First-principles data

Cd2Hg2ZnS5 (space group R3m), +0.75% biaxial strain in the (0001) plane
functional: r²SCAN
volume: 24.6 Å3/atom

monoclinic Be₂Cd₂SeS₃ (space group Pm)
functional: r²SCAN
remark: doubtful
hole effective mass mh* harmonically averaged over directions: 0.529 mₑ

NiSi2 (space group Fm-3m), +0.75% biaxial strain in the (110) plane
functional: HSE
volume: 13.1 Å3/atom
experiment: unstrained NiSi2 (Fm-3m): volume = 13.17 Å³/atom (diffraction)

rhombohedral TaS₂ (tantalum disulfide) (space group R3̄m), -2.4% biaxial strain in the (0001) plane, other dimensions held
functional: r2SCAN+D3(BJ)
remark: without LO-TO splitting
top zone-centre optical mode: 393 cm-1
experiment: unstrained TaS2 (2H, P63/mmc): highest zone-centre phonon = 404 cm⁻¹ (single crystal, 300 K, Raman spectroscopy)

orthorhombic Nb-Ru-Ir-Cu compound NbRuIrCu (space group Pmmm)
functional: LDA
enthalpy of formation: -0.23 eV/atom

YSc3In2N6 (space group P3m1), +4.5% biaxial strain in the (10-10) plane
functional: PET-OMat-S (machine-learned potential)
volume: 13.4 Å3/atom

HfTi4MoN6 (space group P4/mmm)
functional: r²SCAN
theoretical density: 7.607 g/cc
average nearest-neighbor distance: 2.097 Å
a-axis lattice constant: 3.051 Å
c: 12.90 Å
avg. NN distance at the Mo site (6 neighbors): 2.156 Å

tetragonal molybdenum vanadium nitride (MoV₂N) (space group P4/nmm)
functional: r²SCAN
theoretical density: 7.571 g/cc
average nearest-neighbor distance: 2.186 Å
a-axis lattice constant: 2.992 Å
c: 10.38 Å
avg. NN distance at the Mo site (5 neighbors): 2.173 Å